First-principles data

| Formula | Space group | Case | Theory | Remark | Result | lab value |
|---|---|---|---|---|---|---|
| PdAlO2 | R-3m | - | r2SCAN meta-GGA | - | cell length a 2.830 Å; unit-cell parameter c 17.93 Å; density 6.627 g/cm3; mean nearest-neighbour distance 1.928 Å | - |
| Na3Li3H4At2 | C222 | - | DFT (PBEsol) | - | formation energy from the elements -0.56 eV per atom | - |
| CuVO3 | Cm | - | DFT (PBEsol) | - | theoretical E_g 0.99 eV | - |
| Cd6HgTe7 | R3m | - | DFT (PBEsol) | - | bulk modulus K 41 GPa | - |
| SnLa2Se4 | C2/m | on the lattice of Y2SnSe4 | HSE06 hybrid DFT | - | theoretical minimum direct energy gap 1.718 eV | - |
| ordered AlP0.25As0.75 | I-42m | - | PET-OMAD-S (machine-learned potential) | - | single-crystal elastic constant C44 49.12 GPa; Voigt-Reuss-Hill Poisson ratio ν_VRH 0.276; Vickers hardness predicted by an empirical model 5.640 GPa; longitudinal sound velocity v_l (polycrystalline) 5.963 km/s; speed of sound (shear waves, polycrystal) 3.317 km/s; θ_D from elastic constants 391.1 K | - |
| In3Fe | P42/mnm | - | r2SCAN meta-GGA | doubtful: a missing or small moment may come from starting with too little spin, or none | average volume per atom 20.8 Å³/atom | - |
| LiAlSe2 | P-3m1 | - | HSE06 hybrid DFT | - | electron band mass 0.35 m_e | - |
| Au2Ta | P6/mmm | - | rMS-RPBEl | - | electronic DOS in a window of about ±0.2 eV centered on the Fermi energy 0.306 states/eV per atom; average electron speed at the Fermi level 6.678 10⁵ m/s | - |
| MgLa2ZrO6 | R3 | - | DFT (PBEsol) | - | θ_D from elastic constants 462.8 K | - |
| Mg3AuPt2 | P4/mmm | at 3 GPa | DFT (PBEsol) | - | average volume per atom 15.6 Å³/atom | - |
| NiPtRu2 | P4mm | - | MACE-MPA-0 (machine-learned potential) | - | single-crystal elastic constant C44 148.5 GPa; Voigt-Reuss-Hill Poisson ratio ν_VRH 0.267; longitudinal sound velocity v_l (polycrystalline) 5.367 km/s; speed of sound (shear waves, polycrystal) 3.026 km/s; θ_D from elastic constants 418.8 K | - |
| Hf2ZrVZn2Ga2 | C222 | - | PET-OMat-S (machine-learned potential) | - | Hill-averaged shear modulus G_H 46.28 GPa; Young's modulus E in the Hill approximation 121.5 GPa; highest phonon frequency at q = 0 for the cell used in the calculation 230.6 cm^-1; ΔE_mix vs. I-4m2 HfZrZnGa and I-4m2 HfVZnGa 29.02 meV per atom; Voigt-Reuss-Hill Poisson ratio ν_VRH 0.313; longitudinal sound velocity v_l (polycrystalline) 4.288 km/s | - |
| gadolinium pyrosilicate | C2/m | +0.75% biaxial strain in the (100) plane | r2SCAN meta-GGA | without LO-TO splitting | highest optical phonon frequency at Γ 1068 cm^-1 | - |
| CuLuO2 | R-3m | +1% biaxial strain in the (10-10) plane | MACE-MPA-0 (machine-learned potential) | - | E_strain 2.360 meV per atom; average of the two in-plane principal stresses (tension taken as positive) 2.548 GPa | - |
| AlZn3Ba2 | Cm | - | DFT (PBEsol) | - | lowest optical phonon frequency at Γ (imaginary shown as negative) 53.66 cm^-1; electron-phonon interaction constant lambda 0.787; mean free path of electrons at 300 K 2.611 nm | - |
| Mg4ZnCu3 | P4/mmm | - | r2SCAN meta-GGA | - | density 4.682 g/cm3; mean nearest-neighbour distance 2.719 Å; cell length a 4.431 Å; unit-cell parameter c 6.381 Å; average distance from the Zn site to its 8 nearest neighbors 2.753 Å | - |
| IrCu8 | I4/mmm | -0.75% uniaxial strain along [110] | DFT (PBEsol) | - | electronic DOS in a window of about ±0.2 eV centered on the Fermi energy 0.466 states/eV per atom; E_strain 0.155 meV per atom; uniaxial normal stress (compression negative) -0.593 GPa | - |
| La2S3 | Pnma | - | r2SCAN+SOC | - | formation energy from the elements -2.54 eV per atom | formation enthalpy = -1287 kJ/mol, or -2.668 eV/atom (orthorhombic) |
| Ir2Nb | Cmcm | - | DFT (PBEsol) | - | average volume per atom 15.1 Å³/atom | - |
| AgI3 | R-3m | - | BEEF-vdW | without LO-TO splitting | highest optical phonon frequency at Γ 120 cm^-1 | - |
| Ir9FeCr2 | P-3m1 | - | BLYP | - | electronic DOS in a window of about ±0.4 eV centered on the Fermi energy 0.954 states/eV per atom; spin polarization P close to the Fermi level 20.86 %; maximum local spin moment 2.453 μ_B | - |
| Ga2Au3B | Pmm2 | - | r2SCAN meta-GGA | - | density 12.56 g/cm3; mean nearest-neighbour distance 2.511 Å; cell length a 2.768 Å; lattice constant b 3.444 Å; unit-cell parameter c 10.28 Å; average first-shell bond length around the Au site 2.772 Å | - |
| NbSrSbO6 | P312 | - | r2SCAN meta-GGA | - | formation energy from the elements -2.61 eV per atom | - |
| Nb3Si2 | P4/mbm | - | optB88-vdW | - | electronic DOS in a window of about ±0.4 eV centered on the Fermi energy 0.598 states/eV per atom | - |
| CaSnF6 | P312 | - | vdW-DF2 | - | formation energy from the elements -3.25 eV per atom | - |
| Sc3Pt2Al | Immm | - | r2SCAN meta-GGA | - | cell length a 3.601 Å; lattice constant b 4.355 Å; unit-cell parameter c 14.48 Å; density 8.075 g/cm3; mean nearest-neighbour distance 2.709 Å; shortest Al–neighbor distance in the first coordination shell 2.825 Å | - |
| lithium arsenide | Pm-3n | on the lattice of Li3P | WC | - | theoretical E_g 0.88 eV | - |
| WTi | Fd-3m | - | HSE03 | doubtful | average electron speed at the Fermi level 4.849 10⁵ m/s | - |
| hawleyite (cadmium sulphide) | - | - | AFQMC | - | bulk modulus K 64 GPa | CdS (P63mc): bulk modulus = 62 GPa |
| GeSi5 | Imm2 | - | DFT (PBEsol) | - | theoretical minimum direct energy gap 0.919 eV | - |
| BeRb2Cs2As2 | R-3m | - | DFT (PBEsol) | - | θ_D from elastic constants 125.9 K | - |